First-principles data

trigonal MgZn5O6 [P31m, #157] was studied in PBE, where its mean electron effective mass equals 0.19 electron masses.
monoclinic Al5In3P2As2Sb4 [Cm, #8] was studied in PBEsol, where its mean electron effective mass equals 0.12 electron masses.
tetragonal YInGa4Sc2N8 [I-4m2, #119] was studied in PBE, where its mean electron effective mass equals 0.24 electron masses.
TaSbO5 [Cc] was studied in PBE, where its mean electron effective mass equals 0.59 electron masses.
Within PBE+D4, Ga4Se3S3 [P1] is found to have a mean electron effective mass of 0.17 electron masses.
monoclinic InGaSSe [Cm, #8] was studied in PBEsol+D3(BJ), where its mean electron effective mass equals 0.12 electron masses.
Within PBE+D3(BJ), a sheet of In4Te2SeS [Pm] (2 layers) is found to have a mean electron effective mass of 0.17 electron masses.
Within PBE, orthorhombic InGaAlP3 [Imm2, #44] is found to have a mean electron effective mass of 0.13 electron masses.
Within TPSS, monoclinic Cd5STe4 [Cm, #8] is found to have a mean electron effective mass of 0.09 electron masses.
Within r²SCAN, rhombohedral KO3Br [R3m, #160] is found to have a mean electron effective mass of 0.68 electron masses.
Within optB88-vdW, a freestanding sheet of monoclinic Hf4S3Se5 [Cm, #8] (1 layer) (remark: doubtful) is found to have a mean electron effective mass of 0.36 electron masses.
Experimentally, CdSe (F-43m) has an electron mass of 0.119 m_e (film, doped, 10.5 nm, 4.2 K, cyclotron resonance). Within r²SCAN, zinc-blende CdSe [F-43m, #216] is found to have a mean electron effective mass of 0.09 electron masses.
monoclinic Mg4Zn4Te5Se3 [Pm, #6] was studied in LDA, where its mean electron effective mass equals 0.11 electron masses.
Within PBE, Pb4SnSeTe4 [R3m] (remark: doubtful) is found to have a mean electron effective mass of 0.13 electron masses.
Within PBE+D3(BJ), monoclinic CdMgCl4 [C2/m, #12] is found to have a mean electron effective mass of 0.45 electron masses.
hexagonal AlGa2B3N3As3 [P-62m, #189] was studied in PBE+D3(BJ), where its mean electron effective mass equals 0.27 electron masses.